DFT results

compound; symmetry; case; theory; remark; result; measured
CsI3; Pnma; (001) surface, 5.2 Å film; HSE06; -; electron affinity 3.85 eV; -
(11-20) trigonal ordered Mg0.5Cd0.5Te surface; No. 156; film thickness 9.1 Å; LDA; doubtful: it includes the strain energy of another functional's geometry; surface energy 0.41 J/m2; -
(100) orthorhombic Ta2O5 surface; No. 65; film thickness 9.7 Å; HSE06@PBE; -; computed smallest direct gap 4.255 eV; bulk Ta2O5 (Amm2): band gap = 4.0 eV (powder, diffuse reflectance)
trigonal Mg2CdZn3O6; No. 156; N_O defect (site 3 of 6), sublattice concentration 1/18; PBE; -; "net spin moment of the cell 1 μB; largest spin moment on one atom 0.511 μB"; -
(100) monoclinic Hf2N2O surface; No. 12; film thickness 17.8 Å; PBE; -; ionization energy 4.78 eV; -
monoclinic AlIn2NP2; No. 6; -; r2SCAN; -; volume 19.8 Å³/atom; -
cubic Zn4SnSiO8; No. 216; N_O defect (1-fold site), sublattice concentration 1/32; r2SCAN; -; "net spin moment of the cell 1 μB; largest spin moment on one atom 0.395 μB"; -
(100) tetragonal ZrTa2 surface; No. 139; film thickness 6.7 Å; PBEsol; -; surface energy 2.33 J/m2; -
(11-20) rhombohedral ScTaPd2Sn2 surface; No. 160; film thickness 4.5 Å; PBE; -; electron affinity 3.92 eV; -
InAs; -; (110)-oriented film, thickness t ≈ 11 Å; PBEsol; -; electron affinity 4.22 eV; -
PtNi3Al4; Cmmm; (100) surface, 8.7 Å film; r2SCAN; -; work function 4.30 eV; -
trigonal Pt2Al3; No. 164; In_Al defect (11-fold site), sublattice concentration 1/18; PBEsol; -; density of states within about 0.4 eV of the Fermi level 0.191 states/eV per atom; -
TaTiSi2; -; (100)-oriented film, roughly 10 angstroms thick, using the ordered phase's crystallographic axes, outermost titanium atoms replaced by niobium; PBE+rVV10L; -; work function 4.17 eV; -
orthorhombic CaCl2; Pnnm; (010) surface, 9.6 Å film; r2SCAN; -; computed band gap 5.94 eV; bulk CaCl2 (Pnnm): band gap = 10.5 eV (single crystal, XPS and quantum yield)
(010) monoclinic ScAl5N6 surface; No. 12; film thickness 4.4 Å; r2SCAN; -; surface energy 4.04 J/m2; -
ZnSiO3; C2/m; (100) surface, 17.8 Å film; HSE06@PBE; -; computed band gap 3.11 eV; -
(001) alpha-cristobalite-like CO2 surface; No. 92; film thickness 9.9 Å; PBE; -; electron affinity 3.58 eV; -
monoclinic Na4Ni2AlGaF14; No. 12; -; optB88-vdW; "not the ground state; doubtful: it includes the strain energy of another functional's geometry"; energy of formation -2.83 eV/atom; -
(100) orthorhombic In2NAs surface; No. 31; film thickness 7.8 Å; r2SCAN; -; electron affinity 4.30 eV; -
Li6MnCl8; Fm-3m; -; HSE06; -; net moment 0.33 μB/atom; -
(100) orthorhombic In3AsSb2 surface; No. 44; film thickness 9.2 Å; HSE03; -; electron affinity 3.80 eV; -
(101) tetragonal Mo2Co surface; No. 140; film thickness 7.4 Å; PBEsol; -; work function 4.66 eV; -
rhombohedral In3GaAlSb5; No. 160; Hf_In defect (site 2 of 3), sublattice concentration 1/12; LDA; doubtful: the moment doesn't fit the electron count, so bands are partly filled on this k-mesh; "net spin moment of the cell 0.607 μB; largest spin moment on one atom 0.227 μB"; -
(110) orthorhombic Ta2CuAl surface; No. 47; film thickness 9.2 Å; PBEsol; -; "mean distance to the nearest neighbour 2.694 Å; distance between the film's outermost nuclei 7.508 Å; shortest distance between two atoms 2.651 Å"; -
chalcopyrite CuAlSe2; I-42d; Te substituting for Se, 1 in 16; MACE-MPA-0 (machine-learned potential); -; substitution energy 0.74 eV; -
Ta2NbVTeSe7; -; 2D form; PBE; -; net moment 0.17 μB/atom; -
(100) double perovskite LiSr2ReO6 surface; No. 87; film thickness 8.3 Å; PBEsol; -; surface energy 1.19 J/m2; -
rhombohedral HfZrTiSe6; No. 146; 2D form, 1-layer-thick film; RPBE; doubtful: the gap is so narrow that the bands may be crossed or inverted; computed band gap 0.08 eV; -
(110) tetragonal ScVMnCo surface; No. 99; film thickness 6.2 Å; PBE; doubtful; work function 3.98 eV; -
monoclinic LiNH2O3; No. 14; 2D form, 1-layer-thick film; rev-vdW-DF2; -; ionization energy 6.42 eV; -
TiNbO4; -; (100)-oriented film, film thickness ca. 13 Å, Miller indices {110} referred to the underlying tetragonal lattice; r2SCAN; -; density of states within about 0.2 eV of the Fermi level 0.429 states/eV per atom; -
B20 CoGe; No. 198; Ge_Co^× defect, 32-atom simulation cell, Co-rich chemical potentials; PBE; doubtful: it includes the strain energy of another functional's geometry; defect formation energy 4.07 eV; -